When Sc5AgS8 (F-43m) (biaxially strained by -0.5% in the (111) plane) is calculated with HSE06, the calculated smallest direct gap is 2.426 eV, the energy relative to the unstrained cell is 0.450 meV/atom and the mean in-plane stress, positive in tension is -0.601 GPa.
When SnGe2Br6 (C2/m) is calculated with rev-vdW-DF2, the median energy of the optical transitions is 4.700 eV.
We ran r2SCAN+D3(BJ) on WSe2 (P-6m2) (at 8 GPa) and found that its electron effective mass is 0.45 m_e.
When vanadium monotelluride (Cmcm) is calculated with GGA-PBEsol, the largest spin moment on one atom is 1.887 μB.
When TaP (I41md) (+2% uniaxial strain along [001]) is calculated with r²SCAN, the mean transverse strain is -0.504 %.
When Co4PdCu (P-6) is calculated with GGA-PBEsol, the lowest optical phonon at the zone centre (negative if imaginary) is 141.7 cm⁻¹.
We ran MS-PBEl on Cu7S5SeTe (R3m) (P = 12 GPa) and found that its density of states within about 0.4 eV of the Fermi level is 0.613 states/eV per atom.
We ran HSE06 on Cu2Sb-type manganese aluminum germanide (P4/nmm) (biaxially strained by -1.5% in the (001) plane) and found that its density of states within about 0.2 eV of the Fermi level is 0.332 states/eV per atom, its spin polarisation near the Fermi level is -23.05 % and its largest spin moment on one atom is 3.255 μB. In the lab, unstrained MnAlGe (P4/nmm) shows an ordered moment of 1.4 μB (powder, for Mn, neutron diffraction).
When ordered Sc0.25Al0.75N (R3m) is calculated with LDA (remark: doubtful), the hole mass (harmonic mean over directions) is 1.038 m_e.
When Ir5Ni (Cmmm) is calculated with SevenNet-l3i5 (machine-learned potential) (remark: without LO-TO splitting), the highest zone-center phonon is 208 cm-1.
When BaTiAs2 (P63/mmc) (on the lattice of BaHfAs2) is calculated with HSE06, the density of states within about 0.2 eV of the Fermi level is 0.134 states/eV per atom.
When Sr2LaNbO6 (C2/m) is calculated with HSE06, the calculated smallest direct gap is 4.951 eV.
We ran GGA-PBEsol on B1 indium mononitride and found that its shear modulus (Hill average) is 105.7 GPa, its Young's modulus (Hill average) is 265.6 GPa, its elastic constant C11 is 291.6 GPa, its elastic constant C12 is 126.5 GPa, its elastic constant C44 is 124.7 GPa and its Poisson's ratio (Hill average) is 0.256.
When Co2Ag3Cu3 (Amm2) is calculated with GGA-PBEsol, the volume is 13.2 Å³/atom.
When C16H10HgN4S4 (C2) is calculated with rVV10, the volume is 12.3 Å³/atom. As measured, it has a volume of 12.51 Å³/atom (105 K, diffraction).
When Ta2TiO6 (C2/m) (C2/m ordering, 33% unlike pairs) is calculated with r²SCAN, the magnetic moment is 0.11 μB/atom.